PET-OMat-S (machine-learned potential) gives trigonal selenium a volume of 29.8 Å³ per atom. Measurements on Se (P3121) find a volume of 27.10 Å³/atom (diffraction).
PET-OMat-S (machine-learned potential) predicts that AuNi6Al (P4/mmm) has a volume of 11.9 Å³ per atom.
SevenNet-l3i5 (machine-learned potential) gives AuLi2AsS4 (P-42m) a volume of 22.0 Å³ per atom.
optB86b-vdW predicts that rhombohedral Ge₂Si₂C (R3m) (-2% biaxial strain in the (0001) plane) has a density of states within about 0.2 eV of the Fermi level of 0.200 states/eV per atom.
PBE predicts that VCoNiSi6 (I4mm) (+1% biaxial strain in the (001) plane) has a lattice constant a of 3.660 Å, a lattice constant c of 18.65 Å, a density of 4.481 g/cm³, a mean distance to the nearest neighbour of 2.344 Å, a shortest distance from Ni to its first shell of neighbours of 2.340 Å and a longest distance from Ni to its first shell of neighbours of 2.351 Å.
PBE gives Fe2Pt3Ni3 (C2/m) (+2% biaxial strain in the (001) plane) a density of states within about 0.2 eV of the Fermi level of 1.087 states/eV per atom, a spin polarisation near the Fermi level of -56.70 %, a largest spin moment on one atom of 2.841 μB, an energy relative to the unstrained cell of 11.27 meV/atom and a mean in-plane stress, positive in tension of 6.670 GPa.
SCAN predicts that tetragonal lithium calcium silicate (I-42m) (at 5 GPa) has a hole mass (harmonic mean over directions) of 1.918 m_e.
r2SCAN predicts that orthorhombic TlGaInSb₃ (Imm2) (remark: doubtful) has a density of states within about 0.2 eV of the Fermi level of 0.015 states/eV per atom.
LAK predicts that Hf2ZrC3 (P-3m1) has a computed band gap of 0.00 eV.
PBE+D3(BJ) gives rhombohedral CuGaInO₄ (R3m) a net magnetic moment of 0.14 μB per atom.
PBEsol predicts that HgGa2S4 (Aem2) has a density of 5.021 g/cm³, a lattice constant a of 7.763 Å, a lattice constant b of 7.611 Å and a lattice constant c of 10.48 Å. Experiment gives HgGa2S4 (defect chalcopyrite, I-4) a density of 5 g/cm³.
PBE predicts that tetragonal HgAgO (P4/mmm) (remark: without LO-TO splitting) has a highest zone-center phonon frequency of 462 cm⁻¹.
PBEsol predicts that Mg3ZnO4 (Pm-3m) (+1.2% uniaxial strain along [111]) has a static dielectric constant of 13.1.
Stillinger-Weber (force field) gives Cd4HgTe5 (I-4) a shear modulus (Hill average) of 18.73 GPa, a Young's modulus (Hill average) of 49.00 GPa, an elastic constant C11 of 64.65 GPa, an elastic constant C12 of 30.13 GPa, an elastic constant C13 of 32.91 GPa and an elastic constant C33 of 61.86 GPa.
PBE gives hexagonal BiIn₇ (P-6m2) a volume of 28.6 Å³ per atom.
PBE+D3(BJ) gives triclinic CuC₂N₂S₂ (P-1) (+1% biaxial strain in the (010) plane) a longest distance from C to its first shell of neighbours of 1.182 Å and a strain normal to the (010) plane of -0.362 %.
MS2 gives tetragonal Al₂Ca (I4/mmm) (on the lattice of CaCd2) a mean Fermi velocity of 8.969 10⁵ m/s.
LDA predicts that trigonal Hf₃S₅Se (P3m1) has a computed smallest direct gap of 1.194 eV. Experimentally, Hf3S5Se (alloy, P-3m1) has a band gap of 1.73 eV (300 K, optical absorption edge).
PBEsol gives tetragonal Zr₂PbCaO₆ (P4/mmm) a formation energy of -2.88 eV per atom.
AM05 predicts that tetragonal titanium dioxide (P4₂/nmc) has a volume of 9.7 Å³ per atom. As measured, TiO2 (P42/mnm) has a volume of 10.39 Å³/atom (300 K, diffraction).
PBEsol predicts that orthorhombic ordered Ba₀.₅Ca₀.₅ZrO₃ (Imm2) has a formation energy of -3.36 eV per atom.
PBE gives L12 Zn₃Mn (remark: not the ground state) a bulk modulus of 84 GPa.
revTPSS predicts that L12 trinickel silicide (on the lattice of Ni3Ge) has a net magnetic moment of 0.00 μB per atom.
PBE predicts that monoclinic Mn₃Cu₉La₂As₇ (Pm) has a volume of 16.4 Å³ per atom. In experiments on Mn3Cu9La2As7 (P-6), the volume is 16.37 Å³/atom (173 K, diffraction).
GW (G0W0@PBE) predicts that monoclinic ordered CuGa₀.₅Al₀.₅O₂ (P2/m) has a computed smallest direct gap of 2.456 eV.
PBEsol predicts that tetragonal ordered Ba₀.₅Ca₀.₅HfO₃ (P4/mmm) has a formation energy of -3.40 eV per atom.
PBE predicts that ZrTiGe2 (P2/m) has a formation energy of -0.52 eV per atom.
PBE predicts that NbC (P63/mmc) (remark: doubtful: it includes the strain energy of another functional's geometry) has an energy relative to the rocksalt structure of 99.56 meV/atom.
LDA gives a sheet of Sb2Se2Te (remark: doubtful) an electron affinity of 4.48 eV.
PBEsol gives tetragonal ZnPdTi₂ (P4/mmm) (-2% biaxial strain in the (001) plane) (remark: without LO-TO splitting) a highest zone-center phonon frequency of 248 cm⁻¹.
CHGNet 0.3.0 (machine-learned potential) gives TaSi2 (Fddd) a volume of 14.7 Å³ per atom. Measurements on TaSi2 (P6422) find a volume of 14.47 Å³/atom (diffraction).
r2SCAN predicts that monoclinic MnCr₂Ba₂O₈ (C2/m) has a net magnetic moment of 0.54 μB per atom.